Computed values

ordered NiGe0.5Si0.5 [#11], (010) surface plane, 8.4-Å-thick slab by PBE -> vacuum work function 4.75 eV
Ag3Li [#194], (10-10) surface plane, 9.8-Å-thick slab by PBEsol -> vacuum work function 4.30 eV
Ag [#12], (100) surface plane, 10.3-Å-thick slab by PBE+D3(BJ) -> vacuum work function 4.21 eV [measured: Ag (Fm-3m): work function = 4.65 eV (single crystal, (100) face, photoemission)]
Ru2VY [#123], (110) surface plane, 4.4-Å-thick slab by PBE -> vacuum work function 3.67 eV
ReMoS4 [#8], two-dimensional structure, layer count 1 by PBE+D3(BJ) -> vacuum work function 4.53 eV
PtTiSi [#216], (110) surface plane, 4.2-Å-thick slab by PBE -> vacuum work function 4.11 eV
FeTi2S4 [C2/m], (001) surface, 10.0 Å film by RPBE (remark: doubtful) -> vacuum work function 4.85 eV
InSc2 [#194], (10-10) surface plane, 8.6-Å-thick slab by PBEsol -> vacuum work function 3.78 eV
AlCuNi [#156], (11-20) surface plane, 6.7-Å-thick slab by r2SCAN -> vacuum work function 4.43 eV
ordered Ta0.75Nb0.25 [#65], (010) surface plane, 4.7-Å-thick slab by PBE -> vacuum work function 4.53 eV
FeB-type TiSi [#62], (001) surface plane, 7.5-Å-thick slab by PBE -> vacuum work function 4.06 eV
ε-FeSi-type NiSi, (001) surface plane, 6.7-Å-thick slab by LDA -> vacuum work function 4.86 eV [measured: NiSi (Pnma): work function = 4.82 eV]
VSe2 [#164], two-dimensional structure, thickness of 2 layers by vdW-DF -> vacuum work function 5.05 eV [measured: VSe2 (P-3m1): work function = 5 eV (film, 1 layer, 300 K, synchrotron photoemission)]
LiAl3, (100) film, about 10 Å thick by PBE -> vacuum work function 4.04 eV
Zr2ScC3 [#139], (001) surface plane, 6.9-Å-thick slab by LDA -> vacuum work function 4.69 eV
Mo2N [#166], (11-20) surface plane, 5.8-Å-thick slab by r2SCAN -> vacuum work function 4.00 eV [measured: Mo2N (phase not stated): work function = 5.33 eV]